DFT results

P2Te2O9 [Cc] | HSE06 | calculated band gap: 5.05 eV [measured: band gap 4.3 eV]
Hf3GaN [Cmcm], (010) surface | r2SCAN | work function: 4.93 eV
Ti₄Cd₃ [I4/mmm] | PBEsol | shear modulus: 46 GPa | Young's modulus: 120 GPa
Er₄HgS₂ [Cmcm] | r2SCAN | shear modulus: 40 GPa | Young's modulus: 105 GPa
Tb3OsCl3 [P21/m] | r2SCAN | transmittance of daylight through a film 10 nm thick: 46 % | plasmonic quality −ε1/ε2 at 633 nm: 0.00 | reflectance at 633 nm: 30 % | contrast of the reflectance between polarisations at 633 nm: 12 points
Zn₃SbI₂Cl [Pm] | r2SCAN+rVV10 | net moment: 0.00 μB per atom
Sc3SbSe2 [C2/c] | PBEsol | net moment: 0.00 μB per atom
GaGeSe [R-3m] | r2SCAN+rVV10 | net moment: 0.00 μB per atom
BiPtTe [P2₁3], gap: HSE06 | Meep, on r2SCAN+rVV10 | mask's difference in best focus between two pitches: 10.1 nm | contrast of the mask's dense lines: 93.4 %
GaSiO3 [P-31m], wavelength: 248 | HSE06 with independent particles | absorption coefficient at 248 nm on HSE06's bands: 0 per μm | electronic permittivity by independent particles on HSE06's bands: 3.06 | Abbe number on HSE06's bands: 50.7
Cs3KS4 [Immm] | r2SCAN+rVV10 | calculated band gap: 1.62 eV
Mg₂Pt₃O₈ [R3̄m] | r2SCAN | energy of formation: -1.34 eV per atom
Th3P4-type hafnium(IV) nitride | Boltzmann equation in r2SCAN | share of the lattice thermal conductivity that is tunnelling between modes at 300 K by the Boltzmann equation in r2SCAN: 8.34 % | ratio of the best direction's lattice thermal conductivity to the worst's at 300 K by the Boltzmann equation in r2SCAN: 1.00 | lattice thermal conductivity in its worst direction at 300 K by the Boltzmann equation in r2SCAN: 6.76 W/(m K) | mean width of the phonons, as a share of their frequency, at 300 K by the Boltzmann equation in r2SCAN: 1.37 % | mean lattice thermal conductivity at 300 K by the Boltzmann equation in r2SCAN: 6.76 W/(m K) | mean lattice thermal conductivity in r2SCAN at 300 K in grains of 20 nm: 4.08 W/(m K)
Hg₂ZnS₃ [Cc] | r2SCAN+rVV10 | shear modulus: 19 GPa | Young's modulus: 52 GPa
Ti3GaN [Cmcm] | linear response in r2SCAN | electron-phonon coupling λ in r2SCAN, with any correction for spin-orbit coupling: 0.37
LiInGe₂Se₆ [Cc], (010) surface plane | r2SCAN | surface energy: 0.30 J/m²
Nb₂MoOs [Fm3̄m] | r2SCAN | energy of formation: -0.32 eV per atom
Mn₄FeAl₅ [P4/mmm] | r2SCAN+DMFT at 600 K with a fixed double counting | resistivity's change with a tenth of the assumed scattering rate: 7 % | paramagnet's power factor at 600 K by DMFT: 0.0 μW/(cm K²) | paramagnet's electronic thermal conductivity at 600 K by DMFT: 10.2 W/(m K)
Tl₂Cu₂SnTe₄ [Fmm2], (110) surface plane | r2SCAN | surface energy: 0.17 J/m²
LuMg2Ir [Cmcm], (010) surface | r2SCAN | surface energy: 0.93 J/m²
In₃AsS₃ [R3m], (112̄0) surface plane | r2SCAN+rVV10 | ionization potential: 4.91 eV
hexagonal Pd₂Ge, (101̄1) surface plane | r2SCAN+rVV10 | surface energy: 1.69 J/m²
ErNi4P2 [P42/mnm], (221) surface, no spin | r2SCAN | surface energy: 1.70 J/m²
In₂F₃ [P2₁/c] | HSE06 | calculated least direct gap: 2.24 eV | calculated band gap with spin-orbit coupling: 2.15 eV